- NaGd4As3S2 (space group R-3m): r2SCAN+rVV10 formation energy -1.86 eV/atom
- tetragonal Li15Gd2Cu3 (space group #123): r²SCAN cell volume per atom 20.1 Å^3/atom
- orthorhombic MgMnSe2 (space group #51): r²SCAN spin polarisation of the current along its most favourable direction 0.0 %, maximum altermagnetic spin splitting 0.00 eV, mean altermagnetic band splitting 0.000 eV, energy of the lowest non-altermagnetic order relative to the lowest altermagnetic order -1.2 meV per magnetic atom
- orthorhombic NaNi2F6 (space group #44): r2SCAN+U cell volume per atom 11.8 Å^3/atom
- orthorhombic RhIrO4 (space group #35): r²SCAN cell volume per atom 10.5 Å^3/atom
- monoclinic AgCu3Cl4 (space group #12): r²SCAN calculated Eg 2.03 eV
- cubic Au2Bi (space group #227): r²SCAN density 15.49 g/cm3, cohesive energy 3.02 eV/atom, DOS at EF 0.21 per eV per atom [lab value: density = 15.891 g/cm³ (maldonite, Cu2Mg type, 298 K, X-ray density)]
- Na2NiC2 (space group P-3m1): r2SCAN+rVV10 bulk modulus K 54 GPa
- triclinic Ba2In4Ga2S11 (space group #1): r2SCAN+rVV10 cell volume per atom 25.2 Å^3/atom
- hexagonal FeVO3 (space group #194): r²SCAN maximum local magnetic moment 3.85 Bohr magnetons, magnetic polarization J 0.73 T, abs(P(EF)) 78 %, E(lowest non-FM order) − E(FM) -147 meV per magnetic atom [lab value: FeVO3 (phase not stated): saturation moment per atom = 0.03 μB (4.2 K, at 11 kG, weak net moment, vibrating coil magnetometer)]
- hexagonal VO (vanadium(II) oxide) (space group #194): r2SCAN+U bulk modulus K 183 GPa
- matlockite-type barium fluoride iodide: optB86b-vdW total magnetic moment per atom 0.00 μ_B/atom
- rhombohedral CsClO3 (caesium chlorate) (space group #160): r2SCAN0 total magnetic moment per atom 0.00 μ_B/atom
- K2ZrAs2Se6 (space group P-3): DD-r2SCANH with spin-orbit coupling Eg^dir − Eg (DD-r2SCANH) 0.10 eV
- triclinic SrPb2(PF6)F5 (space group #1), gap: HSE06, wavelength: 589, thickness: 500: r2SCAN+rVV10 calculated Kane energy at the minimum direct band gap 1.09 eV
- CoNi2Be7 (space group P4/mmm): r²SCAN (remark: the magnetic order is undecided) maximum local magnetic moment 0.25 Bohr magnetons, magnetic polarization J 0.00 T, abs(P(EF)) 0.0 %, E(lowest non-FM order) − E(FM) -4.4 meV per magnetic atom
- tetragonal YMnFeSi2 (space group #119): r²SCAN cell volume per atom 15.9 Å^3/atom
- cubic V6Co16Si7 (space group #225): r²SCAN density 7.34 g/cm3, energy above the lowest-energy combination of other phases 109 meV atom⁻¹, cohesive energy 5.01 eV/atom, DOS at EF 0.70 per eV per atom
- triclinic BaYFe4O7 (space group #1): r2SCAN+U maximum local magnetic moment 3.72 Bohr magnetons, magnetic polarization J 0.06 T, E(lowest non-FM order) − E(FM) -56 meV per magnetic atom
- rhombohedral RbFeCl4 (rubidium tetrachloroferrate(III)) (space group #166): r2SCAN+U+rVV10 formation energy -1.45 eV/atom
- CoAsS3 (space group Pnma): r2SCAN+rVV10 density 4.40 g/cm3, energy above the lowest-energy combination of other phases 35 meV atom⁻¹, cohesive energy 3.79 eV/atom
- trigonal RbNaCdSe2 (space group #156): r2SCAN+rVV10 cell volume per atom 29.3 Å^3/atom
- tetragonal Ba(OH)Cl·2H2O (space group #129): HSE calculated minimum direct band gap 6.08 eV
- orthorhombic Hg2TeO3 (mercurous tellurite) (space group #28): r2SCAN+D4 cell volume per atom 20.1 Å^3/atom [lab value: volume = 19.69 Å³/atom (diffraction)]